AM05 run on cotunnite-type CaH2 [Pnma] finished: lattice parameter a = 5.830 Å, lattice parameter b = 3.543 Å, unit cell dimension c = 6.701 Å; vs measured: a = 5.925, b = 3.581, c = 6.776 Å (diffraction, on the paper's own axes)
vdW-DF3-opt2 run on alpha-samarium metal finished: lattice parameter a = 3.594 Å, unit cell dimension c = 25.943 Å; vs measured: a = 3.62, c = 26.249 Å (rhombohedral, Sm type, hexagonal axes)
HSE06+D3 run on Cu2ZnSnS4 [I-4] finished: calculated minimum direct energy gap = 1.54 eV
RPBE run on W₂BiErO₉ [Pnma] finished: average volume per atom = 14.5 Å3/atom; vs measured: volume 13.79 Å³/atom (293 K, diffraction)